Calculated properties

Q: What does r2SCAN give for orthorhombic Ba1 Ca1 F6 Sr1 (Imm2)?
A: The mean atomic volume is 16.4 Å³ per atom.

Task: estimate the r2SCAN result for orthorhombic B4 Cr1 (Immm) (biaxially strained by +1.6% in the (001) plane).
Answer: mean atomic volume 7.6 Å³ per atom
As measured, unstrained B4 Cr1 (Immm) has a volume of 7.48 Å³/atom (293 K, diffraction).

Q: What does r2SCAN give for rhombohedral Al4 As3 In3 P4 (R3m)?
A: The mean atomic volume is 23.7 Å³ per atom.

Q: What does PBEsol+D3 give for monoclinic Ag2 Ba1 S2 Sn1 Te2 (C2) (remark: doubtful: it relaxed to a cell whose proportions differ from the given one's by over 8%)?
A: The mean atomic volume is 26.1 Å³ per atom.